Calculated properties

compound	space group	system	measured	method	remark	result
Ca₈Cu₃Ni	Pm	-	-	PET-OMat-S (machine-learned potential)	-	bulk modulus B0 26 GPa
Ag₅Al	P6̄2m	(101̄0) facet, film thickness 17.1 Å	-	HSEsol	-	computed electronic band gap 0.0 eV
O₅RbSr₂Ta	Immm	(010) facet, film thickness 6.2 Å	-	DFT-HSE06	-	computed minimum direct band gap 3.327 eV
cotunnite Cl₂Pb	-	(001) facet, film thickness 19.9 Å	-	DFT-HSE06	-	mean distance to the closest neighbouring atom 2.802 Å; geometric slab thickness excluding atomic radii 18.83 Å; minimum atomic pair distance r_min 2.628 Å
Ge₄La₂Mn₃Zn	P4̄m2	Ge_Mn× (site 3 of 3), 30 atoms per supercell	-	PBEsol+DMFT	-	largest screened d-shell local moment in the paramagnetic phase 2.819 μ_B; maximum equal-time d-shell moment 3.124 μ_B
Ge6S3Se2Te	Cm	Al substituting for Ge (next to 4 S, 1 Se and 1 Te), 8.33% Al	-	DFT-HSE06	-	computed max. energy gap near EF 0.492 eV; computed highest occupied to lowest unoccupied eigenvalue gap 0.000 eV
half-Heusler VRuSb	F-43m	(110) surface, 8.4 Å film	-	DFT-HSE06	-	electron affinity (EA) 4.1 eV
Fe₂GePt₅	Pbam	Al_Ge, on 1 of 4 sublattice sites	-	BEEF-vdW	-	DOS near EF (about ±0.4 eV) 0.925 states/eV per atom; cell spin magnetic moment 0.000 μ_B; largest local magnetic moment (spin contribution) 3.061 μ_B
permingeatite (Cu₃SbSe₄)	-	Mg_Sb, on 1 of 4 sublattice sites	-	r2SCAN+D3(BJ)	-	DOS near EF (about ±0.4 eV) 0.445 states/eV per atom
CuAl2-type BFe₂	-	-	ordered moment = 1.9 μB (tetragonal CuAl2-type, for Fe)	HISS	-	DOS near EF (about ±0.4 eV) 0.236 states/eV per atom; spin polarization ratio near the Fermi energy -1.25 %; largest local magnetic moment (spin contribution) 2.858 μ_B
Au₃CuNi₂Sn₆	P3̄m1	-	-	DFT-r2SCAN	-	DOS near EF (about ±0.4 eV) 0.378 states/eV per atom
CuGe₂IrLa	I4̄m2	(100) facet, film thickness 8.3 Å	-	BEEF-vdW	doubtful: it includes the strain energy of another functional's geometry	surface energy σ 1.1 J m⁻²
Al₂Mg₂S₃Te₂	P3̄m1	2D form, 1L	-	r2SCAN+D3(BJ)	-	electron affinity (EA) 2.6 eV
Ag₂Ni₃Rh	P1	-	-	PBEsol+DMFT	-	computed electronic band gap 0.0 eV
LaYPt4Ni6	Immm	-	-	r2SCAN+rVV10	doubtful: it includes the strain energy of another functional's geometry	formation energy per atom -0.5 eV/atom
alpha-O₅V₂	Pmmn	Y_V, on 1 of 8 sublattice sites	-	DFT-r2SCAN	-	cell parameter a 3.544 Å; average distance from the dopant site to its 5 nearest neighbors 2.250 Å; ΔV_atom/V_atom 11.03 %
C₅Si₃TaTi	P3m1	Liᵢ×, 40 atoms per supercell	-	DFT-r2SCAN	-	largest displacement of a host atom 0.094 Å
Br₁₀RbS₂Ta₂Tl₃	Pmm2	-	-	DFT-r2SCAN	doubtful: the cell and its end members may not have kept one structure	mixing enthalpy with respect to I4mm Tl₂TaSBr₅ and I4mm Rb₂TaSBr₅ 0.709 meV/atom
Ag₆CaLa₂	P6/mmm	-	-	DFT-PBEsol	-	softest optical mode frequency at q = 0 (negative if unstable) 63.58 cm⁻¹
C₂Nb₂Zr	Immm	-	-	DFT-PBEsol	-	formation energy per atom -0.7 eV/atom
ordered W₀.₂₅Mo₀.₇₅P₁.₅As₀.₅	Cm	-	-	DFT-PBEsol	-	DOS near EF (about ±0.4 eV) 0.195 states/eV per atom
Br₂S₂Zr	-	S_Br× in a sheet, 30 atoms per supercell	-	HISS	doubtful	ionization potential (IP) 7.1 eV
rhombohedral BaBiO₃	R3̄	Pb_Bi (site 1 of 2), on 1 of 6 sublattice sites	-	DFT (LDA)	-	computed highest occupied to lowest unoccupied eigenvalue gap 0.000 eV
C₃GeSi	Cm	-	-	DFT-r2SCAN	-	theoretical density 4.472 g/cm³; mean distance to the closest neighbouring atom 1.729 Å; cell parameter a 10.25 Å; cell parameter along the b axis 3.038 Å; cell parameter along the c axis 7.481 Å; β (conventional cell) 119.3 degrees
HfTiSe2Te2	Cm	sheet, 2 layers	-	DFT (LDA)	-	DOS near EF (about ±0.2 eV) 0.272 states/eV per atom
ordered Hg₀.₂Zn₀.₈S₀.₆Te₀.₄	Cm	(010) facet, film thickness 6.1 Å	-	optPBE-vdW	doubtful: it includes the strain energy of another functional's geometry	surface energy σ 0.4 J m⁻²
C₂InSnY₄	P6̄m2	Y_In×, 32 atoms per supercell	-	DFT-HSE06	-	DOS near EF (about ±0.4 eV) 0.319 states/eV per atom
BaNi₃Zn₂	P6/mmm	-	-	DFT-r2SCAN	-	DOS near EF (about ±0.4 eV) 0.483 states/eV per atom
Sr2PtZn	Amm2	Ga substituting for Zn, 1 in 6	-	DFT-r2SCAN	-	energy of substitution -0.4 eV
Pb₄S₄SeSn	C2	Sb_Sn, on 1 of 5 sublattice sites	-	DFT-HSE06	doubtful: the cells may differ in a second way, such as a distortion that only some of them made, so their differences needn't come from the stated change	energy of substitution 0.9 eV
AgCa₂ScTe₄	P2/m	Cu_Ca (site 2 of 2), on 1 of 8 sublattice sites	-	DFT-HSE06	doubtful: it includes the strain energy of another functional's geometry	energy of substitution 4.1 eV
hexagonal Na3P	P63/mmc	(10-10) surface, 17.1 Å film	-	DFT-r2SCAN	-	surface energy σ 0.9 J m⁻²